| Formula | Space group | Case | lab value | Method | Theoretical energy gap [eV] |
|---|---|---|---|---|---|
| Ag3NaSiSe4 | P-43m, no. 215 | lattice parameters set to NaAg3TiSe4 values | - | evGW0@r2SCAN | 1.6 |
| ZnCaOTe | P63mc, no. 186 | - | - | TM | 1.7 |
| BiAuSr2 | Fm-3m, no. 225 | - | - | HSE | 0.7 |
| Sn2S3Se | P-1, no. 2 | under biaxial strain of -0.8% in the (100) plane | - | r2SCAN+D3(BJ) | 1.2 |
| Sn2Ir | P42/mnm, no. 136 | - | Sn2Ir (Fm-3m): band gap 0 eV (a metal, no gap) | rSCAN | 0.0 |
| GaNiLa2 | P4/mmm, no. 123 | - | - | HSE | 0.0 |
| α-PbO | P4/nmm, no. 129 | -3% uniaxial strain parallel to [001] | unstrained PbO (tetragonal alpha-PbO (litharge), P4/nmm): band gap 1.8 eV (single crystal, reflectivity) | DD-PBE0 | 1.9 |
| Ga2AlAs3 | P63mc | - | - | r²SCAN | 1.2 |
| Zr4SnGe | Imma | - | - | HSE | 0.0 |
| In6N3PAs2 | P31m | at 4 GPa | - | GGA-PBEsol | 0.0 |
| Al2Ca3As4 | C2/c, no. 15 | under biaxial strain of +2.4% in the (010) plane | - | HSE | 1.8 |
| Ge3S2Se3Te | P3m1, no. 156 | - | - | LDA | 0.0 |
| BaMg2O3 | Immm | -0.75% biaxial strain in the (010) plane | - | HSE | 4.7 |
| CsNO2 | Cm | - | - | MGGAC | 3.2 |
| Pd2WTi3 | Cmmm, no. 65 | - | - | LDA | 0.0 |
| In2Bi2SrBa3S10 | Cm, no. 8 | - | - | DD-r2SCANH+SOC | 2.4 |